First-principles data

formula, symmetry, system, expt., method, result
GeMg6Te8, No. 44, -, -, hybrid DFT (HSE06), computed minimum vertical gap between the valence and conduction bands 0.14 eV
CaGe2Ir3RuSi4Y5, No. 8, -, -, DFT (r2SCAN), magnetization M 0.00 Bohr magnetons per atom
CrMoO6, No. 2, -, -, r²SCAN+rVV10, heat of formation -1.83 eV/atom
orthorhombic lutetium molybdate, -, -, -, DFT (r2SCAN), self-trapping energy EST for electrons 0.71 eV; energy of the self-trapped electron level below the conduction band edge 1.82 eV; EST (electron localised on a metal or metalloid) 0.71 eV
gallium(III) oxide (Ga2O3), No. 194, (10-12) surface plane, -, DFT (r2SCAN), γ_surf 1.37 J/m²
indium(I) iodide (InI), No. 63, -, density 5.32 g/cm³, HSE06+D3, computed minimum vertical gap between the valence and conduction bands 1.45 eV; computed band gap in the presence of spin-orbit coupling 1.27 eV; density ρ 5.82 g/cm^3
Mo19FeSi40, C222, -, -, DFT (r2SCAN), magnetization M 0.03 Bohr magnetons per atom
Ag2Au4Ga3Al3O12, Pc, -, -, hybrid DFT (HSE06), computed bandgap energy 2.37 eV
Be4O5Sr, No. 31, -, -, DFT (r2SCAN), density ρ 3.13 g/cm^3; energy relative to the most stable decomposition products 70 meV atom⁻¹; cohesive energy per atom 6.04 eV/atom
BN3Zn3, No. 176, -, -, DFT (r2SCAN), bulk modulus 129 GPa
InGeF7, P21, -, -, DFT (r2SCAN), volume per atom 12.2 Å³ per atom
H3Mg46N31, No. 1, -, -, r²SCANh, heat of formation -0.84 eV/atom
Ag3BF4Te, No. 215, -, -, r²SCAN+rVV10, density ρ 5.59 g/cm^3; cohesive energy per atom 4.08 eV/atom
La2CuN3, Immm, -, -, r²SCAN+rVV10, volume per atom 14.9 Å³ per atom
orthorhombic ZnGeN2, Pna21, -, volume 11.40 Å³/atom (diffraction), hybrid DFT (HSE06), volume per atom 11.4 Å³ per atom
Sr3Mn2O8, R-3m, -, -, r²SCAN+rVV10, density ρ 4.74 g/cm^3; energy relative to the most stable decomposition products -19 meV atom⁻¹; cohesive energy per atom 5.33 eV/atom
In4PtRh3, No. 229, -, -, r²SCAN+rVV10, volume per atom 16.6 Å³ per atom
Ca6Mg21Si2, No. 160, -, -, DFT (r2SCAN), heat of formation -0.08 eV/atom
Co3FeGe2Ti2, No. 224, (110) surface plane, -, DFT (r2SCAN), γ_surf 2.09 J/m²
silver(I) selenide (Ag2Se), No. 14, -, "Ag2Se (P212121): cohesive energy 2.91 eV per atom (heats of formation); Ag2Se (orthorhombic, P212121): density 8.237 g/cm³ (293 K, X-ray diffraction)", DFT (r2SCAN), density ρ 7.86 g/cm^3; energy relative to the most stable decomposition products 18 meV atom⁻¹; cohesive energy per atom 2.87 eV/atom
calcium tin oxide (CaSnO3), No. 62, -, "band gap 4.4 eV (powder, diffuse reflectance)", DD-r²SCANH with spin-orbit coupling, computed bandgap energy 5.49 eV
Hf2N3Na, No. 139, -, -, DFT (r2SCAN), volume per atom 14.9 Å³ per atom
BiKNiO3, No. 11, -, -, hybrid DFT (HSE06), computed minimum vertical gap between the valence and conduction bands 3.30 eV; computed band gap in the presence of spin-orbit coupling 2.68 eV
DyErHoO6Y, No. 73, (111) surface plane, -, DFT (r2SCAN), γ_surf 1.12 J/m²
CsBiO2, Pbcm, (100) surface, -, DFT (r2SCAN), VBM depth below vacuum 4.60 eV
andalusite (Al2O5Si), -, -, density 3.1 g/cm³ (andalusite), DFT (r2SCAN), density ρ 3.15 g/cm^3; energy relative to the most stable decomposition products -5 meV atom⁻¹; cohesive energy per atom 6.46 eV/atom
IrSi2, No. 164, -, -, DFT (r2SCAN), heat of formation -0.40 eV/atom
As2O9Zr2, No. 64, -, -, DFT (r2SCAN), heat of formation -2.45 eV/atom
CaTiSiO5, C2/c, -, volume 11.43 Å³/atom (diffraction), DFT (r2SCAN), volume per atom 11.5 Å³ per atom
RbRhS2, No. 166, -, -, r²SCAN+rVV10, density ρ 5.05 g/cm^3; energy relative to the most stable decomposition products -50 meV atom⁻¹; cohesive energy per atom 4.13 eV/atom
B3C3LiMg, No. 167, -, -, hybrid DFT (HSE06), computed minimum vertical gap between the valence and conduction bands 0.34 eV
CoNi2Zn, No. 225, -, -, DFT (r2SCAN), computed bandgap energy 0.00 eV